Computed values

We ran PET-OMat-S (machine-learned potential) on rhombohedral AuBiS2 (space group R-3m) (remark: without LO-TO splitting) and found that its highest phonon wavenumber at q = 0 (without LO–TO splitting) is 374 cm⁻¹.

We ran PET-OMAD-S (machine-learned potential) on Pb4SnTe5 (space group Immm) (remark: without LO-TO splitting) and found that its highest phonon wavenumber at q = 0 (without LO–TO splitting) is 111 cm⁻¹.

We ran PET-MAD-S 1.6 (machine-learned potential) on cubic LiSbF6 (space group Fm-3m) (remark: without LO-TO splitting) and found that its highest phonon wavenumber at q = 0 (without LO–TO splitting) is 653 cm⁻¹.

We ran AM05 on CrB-type YGe (uniaxial [100] strain of -3.6%) (remark: without LO-TO splitting) and found that its highest phonon wavenumber at q = 0 (without LO–TO splitting) is 217 cm⁻¹.

When trigonal LiHgBiF6 (space group P3) is calculated with GGA-PBEsol (remark: without LO-TO splitting), the highest phonon wavenumber at q = 0 (without LO–TO splitting) is 405 cm⁻¹.

When orthorhombic MoP2 (space group Cmc21) (uniaxial [100] strain of -1%) is calculated with HSE (remark: without LO-TO splitting), the highest phonon wavenumber at q = 0 (without LO–TO splitting) is 559 cm⁻¹.

We ran r²SCAN on Mo2C (space group P-31m) (remark: without LO-TO splitting) and found that its highest phonon wavenumber at q = 0 (without LO–TO splitting) is 668 cm⁻¹.

When NaCl-type GaTe (uniaxial [111] strain of -2%) is calculated with DFT-LDA (remark: without LO-TO splitting), the highest phonon wavenumber at q = 0 (without LO–TO splitting) is 100 cm⁻¹. Experiment gives unstrained GaTe (C2/m) a highest zone-centre phonon of 284 cm⁻¹ (Raman scattering).